First-principles data

Ta5Pt2Ge (I4/mcm) was studied in r2SCAN, where its mean atomic volume equals 16.9 Å³/atom.
tetragonal Sr2Nb5O9 (P4/mmm) was studied in r2SCAN, where its modulus of rigidity equals 109 GPa and its modulus of elasticity equals 276 GPa.
KOsO4Cl (F-43m) was studied in r2SCAN+rVV10, where its mean atomic volume equals 17.6 Å³/atom.
Within PBE, orthorhombic TiTaB3 (Cmcm) is found to have a density ρ of 8.94 g/cm³, an energy relative to competing phases of 15 meV atom⁻¹, an atomisation energy per atom of 7.39 eV/atom and a D(E_F) of 0.16 per eV per atom.
Within r2SCAN+rVV10, orthorhombic NaLiBe2N2 (C2221) is found to have a modulus of rigidity of 39 GPa and a modulus of elasticity of 98 GPa.
Within r2SCAN, orthorhombic TlFe2Te2 (Cmmm) is found to have a mean atomic volume of 25.7 Å³/atom.
orthorhombic BaYAgTe3 (Cmcm) was studied in optB86b-vdW, where its formation energy from the elements equals -1.30 eV/atom.
Within r2SCAN+U, rhombohedral Cd2MnWO6 (R3) is found to have a net magnetic moment μ of 0.00 μ_B/atom.
triclinic H3IO2 (P1) was studied in PBE+D3, where its calculated energy band gap equals 1.00 eV.
Experimentally, LaGa2 (P6/mmm) has a formation enthalpy of -208 kJ/mol (give or take 0.025, by direct synthesis calorimetry). Within PBE, hexagonal LaGa2 (P6/mmm) is found to have a formation energy from the elements of -0.70 eV/atom.
monoclinic NaTcSi2O6 (C2/c) was studied in r2SCAN, where its formation energy from the elements equals -2.45 eV/atom.
Within r2SCAN+D3, orthorhombic NbNS (Pmmn) is found to have a mean atomic volume of 17.2 Å³/atom.
rhombohedral Rb7Pd6PtF21 (R-3) was studied in r2SCAN linear response, where its θ_CW (linear response) equals -995 K.
Within r2SCAN, monoclinic Sr2PbTiO6 (P21/c) is found to have a formation energy from the elements of -2.66 eV/atom.
Within r2SCAN+rVV10, CsSc2InSe4 (R-3m) is found to have a density ρ of 5.06 g/cm³ and an atomisation energy per atom of 4.44 eV/atom.
Cs3Au3Sb2 (R-3m) was studied in HSE06 with spin-orbit coupling, where its minimum direct gap minus fundamental gap from HSE06 with spin-orbit coupling equals 0.09 eV and its HSE06 band gap reduction due to spin-orbit coupling equals 0.08 eV.
Within PBEsol, PbBeF6 (R-3) is found to have a formation energy from the elements of -2.29 eV/atom.
orthorhombic VIBr (Pca21) was studied in HSE06, where its calculated minimum direct energy gap equals 3.32 eV.
monoclinic Mn2PdAs (P21/m) was studied in r2SCAN, where its net magnetic moment μ equals 0.00 μ_B/atom.
Within r2SCAN+rVV10, rhombohedral Pb2Mg5Se7 (R-3m) is found to have a formation energy from the elements of -1.21 eV/atom.
Within HSE06, tetragonal Ag2SrSiSe4 (I-42m) is found to have a mean atomic volume of 25.4 Å³/atom.
Sr2GaOsO6 (R-3m) was studied in r2SCAN+rVV10, where its density ρ equals 7.39 g/cm³, its energy relative to competing phases equals 17 meV atom⁻¹ and its atomisation energy per atom equals 5.61 eV/atom.
rhombohedral LiZr2N3 (R-3m) was studied in r2SCAN, where its net magnetic moment μ equals 0.00 μ_B/atom.
tetragonal Ta2Ge (I4/mcm) was studied in PBE, where its mean atomic volume equals 17.0 Å³/atom.